* Li4NdPt4 (space group I4/m): r²SCAN mean atomic volume 16 Å³ per atom
* NaHF2 (space group R-3m): GGA-PBE D_calc 2.06 g/cm^3, E_compound − E_competing phases -53 meV atom⁻¹, cohesive energy E_c 3.67 eV per atom [measured: density 2.14 g/cm³]
* Rb3Fe4Cl12 (space group #148): r²SCAN+U+rVV10 largest site-resolved magnetic moment 4.01 μ_B, μ_0M_s 0.00 T, lowest energy among non-FM spin configurations, referenced to FM -107 meV per magnetic atom
* Li2TlFeO4 (space group #121): r²SCAN mean atomic volume 12 Å³ per atom
* KFeO2 (potassium monoferrite) (space group #33), gap: own, wavelength: 589, thickness: 500: r²SCAN+U calculated optical absorption edge minus bandgap 0.02 eV, spread of the absorption onset energy E_onset between polarisations 0.00 eV, optical absorption coefficient α at 589 nm 0.00 per μm, maximum theoretical power conversion efficiency (PCE) of a solar absorber layer 500 nm thick 0.7 %, refractive index n (λ = 589 nm) 2.01, optical birefringence at 589 nm 0.020
* BaAl2S4 (barium aluminum sulfide) (space group #40): r²SCAN+rVV10 mean atomic volume 25 Å³ per atom
* GaPO4 (gallium(III) phosphate) (space group #5): r²SCAN mean atomic volume 17 Å³ per atom [measured: GaPO4 (P3121): volume 12.74 Å³/atom (293 K, diffraction)]
* NaU3O8 (space group #189): r²SCAN+rVV10 D_calc 8.35 g/cm^3, E_compound − E_competing phases 38 meV atom⁻¹, cohesive energy E_c 6.85 eV per atom
* HfO2 (space group Pca21): GGA-PBE D_calc 10.21 g/cm^3, E_compound − E_competing phases 31 meV atom⁻¹, cohesive energy E_c 7.65 eV per atom [measured: HfO2 (phase not stated): density 10.2 g/cm³, cohesive energy 7.815 eV per atom (heats of formation)]
* Li2SnSe3 (space group #9): r²SCAN formation energy from the elements -1.0 eV per atom
* Pb2HfSe4 (space group #55): HSE06+D3 magnetic moment 0.0 μB per atom
* Mn2CrO6 (space group #12): r²SCAN D_calc 4.89 g/cm^3, E_compound − E_competing phases 25 meV atom⁻¹, cohesive energy E_c 5.04 eV per atom
* PbSiO3 (lead(II) metasilicate) (space group #14): HSE06 calculated smallest direct gap 4.65 eV
* LiInSe2 (lithium selenoindate) (space group #115): r²SCAN mean atomic volume 26 Å³ per atom
* Ga2O3 (gallium sesquioxide) (space group #11): r²SCAN+U mean atomic volume 11 Å³ per atom [measured: Ga2O3 (C2/m): volume 10.44 Å³/atom (273 K, diffraction)]
* ScMg5Pt6Sn3 (space group #156): GGA-PBE formation energy from the elements -0.8 eV per atom
* NaAlSi (space group #62): LAK magnetic moment 0.0 μB per atom
* Ti2SnO6 (space group #14): r²SCAN bulk elastic modulus 174 GPa
* Nb6PtAu (space group #200): r²SCAN D_calc 11.25 g/cm^3, cohesive energy E_c 6.26 eV per atom, density of states at the Fermi level 1.25 per eV per atom
* LiMn2O4 (lithium manganese(III,IV) oxide) (space group #160): GGA-PBE largest site-resolved magnetic moment 3.46 μ_B, μ_0M_s 0.33 T, lowest energy among non-FM spin configurations, referenced to FM -88 meV per magnetic atom
* Cu2SiTe3 (space group #44): r²SCAN+rVV10 D_calc 5.81 g/cm^3, E_compound − E_competing phases 21 meV atom⁻¹, cohesive energy E_c 3.52 eV per atom, density of states at the Fermi level 0.12 per eV per atom [measured: Cu2SiTe3 (cubic or tetragonal): density 5.47 g/cm³ (300 K)]
* Na2Ag2F9 (space group #8): r²SCAN formation energy from the elements -1.7 eV per atom
* V2CCl2 (space group #164): r²SCAN+rVV10 D_calc 4.22 g/cm^3, E_compound − E_competing phases 156 meV atom⁻¹, cohesive energy E_c 5.20 eV per atom, density of states at the Fermi level 0.31 per eV per atom
* MgMoB4 (space group #191): r²SCAN G 190 GPa, modulus of elasticity 441 GPa